When CoNi2Cu2 (R-3m, no. 166) is calculated with PET-OMat-S (machine-learned potential), the softest optical mode frequency at q = 0 (negative if unstable) is 77.89 cm^-1. When AgCu2In (P3m1, no. 156) is calculated with MACE-MPA-0 (machine-learned potential), the Voigt–Reuss–Hill shear modulus is 14.58 GPa, the E_Hill is 41.10 GPa, the elastic stiffness constant C11 is 90.41 GPa, the elastic stiffness constant C12 is 70.21 GPa, the elastic stiffness constant C13 is 62.70 GPa and the elastic stiffness constant C33 is 113.4 GPa. When W4RuNi (R-3m, no. 166) is calculated with SevenNet-l3i5 (machine-learned potential) (remark: doubtful: it relaxed to a cell whose proportions differ from the given one's by over 8%; without LO-TO splitting), the highest optical phonon frequency at Γ is 281 cm^-1. We ran Vashishta (force field) on α-quartz SiO2 (+1% uniaxial strain along [11-20]) and found that its strain energy per atom is 0.227 meV atom⁻¹ and its applied uniaxial stress (σ > 0 for tension) is 0.565 GPa. We ran DFT (PBEsol) on ordered Sn1.5Si0.5Pb (P3m1, no. 156) (on the lattice of Sn3Ge2Si) and found that its ⟨dNN⟩ is 2.580 angstrom and its mean distance between the lead site and the 4 closest atoms is 2.668 angstrom. When MgGeN2 (P3m1, no. 156) (+3% uniaxial strain along [0001]) is calculated with HSE06@PBE, the calculated band gap Eg is 1.46 eV. Experimentally, MgGeN2 (Pna21) has a band gap of 4.28 eV (film, optical transmittance). We ran MACE-MPA-0 (machine-learned potential) on HfCr5CN5 (P3m1) and found that its softest optical mode frequency at q = 0 (negative if unstable) is 72.77 cm^-1. We ran DFT (PBE) on Se (Pm-3m) and found that its volume is 22.6 Å3/atom. Experimentally, Se (P21/c) has a volume of 29.81 Å³/atom (299 K, diffraction). When AlGaO3 (R32, no. 155) is calculated with DFT (PBEsol) (remark: without LO-TO splitting), the highest optical phonon frequency at Γ is 700 cm^-1. When ordered Ta0.375Nb0.625N (Pm, no. 6) (at 4 GPa) is calculated with PET-OMAD-S (machine-learned potential), the volume is 10.3 Å3/atom. We ran rev-vdW-DF2 on ordered Ga0.5Al0.5As0.5Sb0.5 (R3m, no. 160) and found that its theoretical density is 4.575 g/cc, its ⟨dNN⟩ is 2.534 angstrom, its unit cell dimension a is 4.224 angstrom, its unit-cell edge length c is 20.68 angstrom and its mean distance between the arsenic site and the 4 closest atoms is 2.537 angstrom. When SnSi7 (P3m1) (on the lattice of GeSi7) is calculated with r2SCAN meta-GGA, the ⟨dNN⟩ is 2.336 angstrom and the mean distance between the tin site and the 4 closest atoms is 2.476 angstrom. We ran SevenNet-l3i5 (machine-learned potential) on ordered AlP0.2As0.4Sb0.4 (Imm2, no. 44) and found that its bulk modulus B0 is 61 GPa. We ran rVV10 on RuNbS4 (P-6m2, no. 187) and found that its ΔEf is -0.72 eV atom⁻¹. We ran DFT (PBE) on ordered In0.5Ga0.5P0.5Sb0.5 (R3m, no. 160) and found that its elastic stiffness constant C44 is 25.56 GPa. We ran PBE+D3(BJ) on TaHfS2Se2 (P3m1, no. 156) and found that its volume is 21.3 Å3/atom. We ran GW (G0W0@PBE) on TiO2-II (Pbcn, no. 60) and found that its calculated band gap Eg is 4.09 eV. In experiments on TiO2 (Pbcn), the band gap is 3.18 eV (powder, nanostructure, valence-loss EELS and UV-VIS diffuse reflectance). When SnMgS2 (P4mm) is calculated with vdW-DF-cx, the ΔEf is -0.83 eV atom⁻¹. We ran PET-MAD-S 1.6 (machine-learned potential) on WTaAl2 (P3m1, no. 156) and found that its softest optical mode frequency at q = 0 (negative if unstable) is -79.16 cm^-1. We ran B3LYP on AuScF4 (Cmmm, no. 65) and found that its calculated band gap Eg is 2.87 eV. We ran DFT-LDA on Pb3CdSn2Se6 (Cmmm, no. 65) (on the lattice of Pb3CdSn2S6) (remark: doubtful) and found that its density of states N(E) averaged over approximately EF ± 0.4 eV is 0.097 states/eV per atom. When InAs (-2% uniaxial strain along [001]) is calculated with GFN1-xTB (tight binding), the volume is 28.1 Å3/atom. Measurements on unstrained InAs (F-43m) find a volume of 27.79 Å³/atom (diffraction). When PbZn2SeTe2 (Imm2, no. 44) is calculated with DFT (PBEsol), the ΔEf is -0.32 eV atom⁻¹. When BaSrHf2O6 (P4/mmm) is calculated with DFT (PBEsol), the ΔEf is -3.39 eV atom⁻¹. When 2H-SiC (P63mc, no. 186) (+2.4% biaxial strain in the (10-10) plane) is calculated with AM05, the volume is 10.9 Å3/atom. In the lab, unstrained SiC (P63mc) shows a volume of 10.34 Å³/atom (diffraction). We ran MACE-MPA-0 (machine-learned potential) on TiNbO4 (Pmma, no. 51) (-0.75% uniaxial strain along [010]) and found that its volume is 18.5 Å3/atom. We ran RPBE on Cs2TaCl6 (Fm-3m, no. 225) and found that its calculated band gap Eg is 0.00 eV. We ran PBE+D3(BJ) on PtNiTe2 (R3m, no. 160) (+0.75% biaxial strain in the (0001) plane) and found that its volume is 20.7 Å3/atom. When Sc5In2N7 (I4/mmm, no. 139) (+0.75% uniaxial strain along [001]) is calculated with DFT (PBE), the volume is 12.0 Å3/atom. We ran WC on CrAu4 (I4/m, no. 87) (spins ferromagnetic) and found that its calculated band gap Eg is 0.00 eV. We ran DFT (PBEsol) on BaPt5 (P6/mmm, no. 191) (+1.5% biaxial strain in the (0001) plane) and found that its density of states N(E) averaged over approximately EF ± 0.2 eV is 0.668 states/eV per atom. When GeZr3O8 (P-4m2, no. 115) is calculated with DFT (PBE), the volume is 11.3 Å3/atom. Measurements on GeZr3O8 (I-42m) find a volume of 10.91 Å³/atom (diffraction).